Compound  Space group  Case  experiment  Theory  Remark  Average volume per atom [Å^3/atom]
BiSc6InN8  C2/m  -  -  SevenNet-0 (machine-learned potential)  -  12
TaW  Cmmm  -  -  DFT (PBE)  -  17
Ta2Nb2CN3  No. 123  pressure: 2 GPa  -  DFT (r2SCAN)  -  11
PdNiSi2  No. 31  -1% (010) biaxial strain  -  PET-MAD-S 1.6 (machine-learned potential)  -  13
Al3Fe  No. 221  -3.6% (110) biaxial strain  -  MEAM (force field)  -  14
In3GaN3As  P3m1  -  -  GFN1-xTB (tight binding)  -  18
LiLu2Pt  No. 225  uniaxial strain ε = -0.8% along [001]  -  SevenNet-l3i5 (machine-learned potential)  -  20
MgCd2HgTe4  Cm  +1.2% uniaxial strain along [001]  -  DFT (PBEsol)  -  34
CdHfP2  No. 160  pressure: 1 GPa  -  MACE-MPA-0 (machine-learned potential)  doubtful: it relaxed to a cell whose proportions differ from the given one's by over 8%  26
MnTe  P63/mmc  -  MnTe (Fm-3m): volume = 26.73 Å³/atom (diffraction)  PET-OMat-S (machine-learned potential)  doubtful: it relaxed to a cell whose proportions differ from the given one's by over 8%  23
arsenic  No. 221  -  As (R-3m): volume = 21.53 Å³/atom (diffraction)  DFT (LDA)  -  19
SnSi3  Pmn21  -  -  GFN1-xTB (tight binding)  -  24
33R-carborundum  -  uniaxial strain ε = +3% along [11-20]  unstrained SiC (P3m1): volume = 10.33 Å³/atom (diffraction)  DFT (r2SCAN)  -  11
Sn2GeSiO8  No. 65  -0.5% (010) biaxial strain  -  DFT (PBEsol)  -  10
aurous bromide  No. 216  -  AuBr (I41/amd): volume = 27.85 Å³/atom (diffraction)  SevenNet-0 (machine-learned potential)  -  31
LaYAl2O6  P4/mmm  -  -  RPBE  -  11
murashkoite (iron(III) phosphide)  -  +3% (001) biaxial strain  unstrained FeP (Pnma): volume = 11.80 Å³/atom (diffraction)  PET-OMat-S (machine-learned potential)  -  12
PrCr9Cd2  No. 166  -  -  DFT (PBE)  -  15
GaAlP2  No. 115  uniaxial strain ε = -0.8% along [100]  -  r2SCAN+D3(BJ)  -  20
Pb2SnS3  P-3m1  -  -  DFT (PBE)  -  26
PrSmO3  No. 10  -  -  DFT (PBEsol)  -  14
cubic niobium-three-tin  -  pressure: 3 GPa  Nb3Sn (Pm-3n) at ambient pressure: volume = 18.33 Å³/atom (diffraction)  DFT (r2SCAN)  -  18
ZrTa3Nb4N8  P3m1  at 6 GPa  -  DFT (r2SCAN)  -  11
SnSrTi2O6  No. 123  -  -  MACE-MPA-0 (machine-learned potential)  -  12
Co3PtSi4  No. 146  -  -  DFT (PBEsol)  -  12
In2AlN3  No. 156  -  -  DFT (PBEsol)  -  14
orthorhombic perovskite cadmium metastannate  -  -  -  DFT (r2SCAN)  -  12
Co2RuSi6  No. 164  -  -  SevenNet-0 (machine-learned potential)  -  14
TiSSe  No. 164  -  -  PBE+D3(BJ)  -  19
Ba2LaAg3O7  No. 47  -  -  DFT (PBEsol)  -  16
Ag4FCl3  No. 123  +1% (110) biaxial strain  -  GFN1-xTB (tight binding)  -  20
Rb2Pt3S4  No. 69  -  volume = 25.59 Å³/atom (diffraction)  WC  -  25